Calculated properties

formula & space group & observed & functional & result \\
\hline
rhombohedral Nb$_6$EuCs$_2$Br$_{18}$ & R-3, #148 & - & PBEsol+U & electronic permittivity 5.14; ionic permittivity 2.86; refractive index 2.27; birefringence 0.014; reflectance below the gap 0.150; electronic polarisability 108 Å³ per formula unit \\
tetradymite Bi$_2$Te$_2$S & - & - & r2SCAN and r2SCAN+rVV10 & electronic permittivity 17.8; ionic permittivity 42.2; refractive index 4.22; birefringence 0.953; reflectance below the gap 0.380; electronic polarisability 32.3 Å³ per formula unit \\
monoclinic SnBa$_2$S$_4$ & P2$_1$/c, #14 & - & r2SCAN and r2SCAN+rVV10 & electronic permittivity 4.96; ionic permittivity 7.53; refractive index 2.23; birefringence 0.041; reflectance below the gap 0.144; electronic polarisability 27.3 Å³ per formula unit \\
iseite (Mo$_3$Mn$_2$O$_8$) & - & electronic permittivity 6.1 (single crystal, in the basal plane, oscillator fit of polarised infrared reflectivity) & HSE06 & electronic permittivity 5.86; refractive index 2.42; birefringence 0.487; reflectance below the gap 0.172; electronic polarisability 22.1 Å³ per formula unit \\
CsHS2O7 & P-1 & - & r²SCAN & electronic permittivity 2.22; ionic permittivity 3.03; refractive index 1.49; birefringence 0.044; reflectance below the gap 0.039; electronic polarisability 12.2 Å³ per formula unit \\
ErAl$_{3}$C$_{3}$ & P6$_{3}$/mmc, hexagonal & - & HSE06 & electronic permittivity 9.23; refractive index 3.04; birefringence 0.157; reflectance below the gap 0.255; electronic polarisability 15.1 Å³ per formula unit \\
tetragonal Cd$_2$GeSiAs$_4$ & I-4, #82 & - & r2SCAN and r2SCAN+rVV10 & electronic permittivity 12.6; ionic permittivity 2.35; refractive index 3.55; birefringence 0.045; reflectance below the gap 0.314; electronic polarisability 36.9 Å³ per formula unit \\
PrTm$_{3}$S$_{6}$ & P2$_{1}$/m, monoclinic & - & HSE06 & electronic permittivity 6.04; refractive index 2.46; birefringence 0.034; reflectance below the gap 0.178; electronic polarisability 34.5 Å³ per formula unit \\
BaZrO3 & I4/mcm & BaZrO3 (Pm-3m): electronic permittivity 4 & r²SCAN & electronic permittivity 4.49; ionic permittivity 48.8; refractive index 2.12; birefringence 0.001; reflectance below the gap 0.129; electronic polarisability 9.54 Å³ per formula unit \\
trigonal NaK$_3$P$_2$O$_6$F$_2$ & P-3m1, #164 & - & HSE06 & electronic permittivity 2.15; refractive index 1.47; birefringence 0.020; reflectance below the gap 0.036; electronic polarisability 13.8 Å³ per formula unit \\
orthorhombic Mg$_2$SiO$_4$ & Cmc2$_1$, #36 & Mg2SiO4 (forsterite, Pnma): size of the birefringence 0.035 (at 589 nm); Mg2SiO4 (olivine): refractive index 1.651 (at 589 nm, mean index) & r²SCAN & electronic permittivity 3.08; ionic permittivity 12.0; refractive index 1.76; birefringence 0.037; reflectance below the gap 0.075; electronic polarisability 5.94 Å³ per formula unit \\
orthorhombic Nb$_2$SrKO$_6$F & Immm, #71 & - & r²SCAN & electronic permittivity 3.64; ionic permittivity 21.4; refractive index 1.91; birefringence 0.247; reflectance below the gap 0.098; electronic polarisability 18.6 Å³ per formula unit \\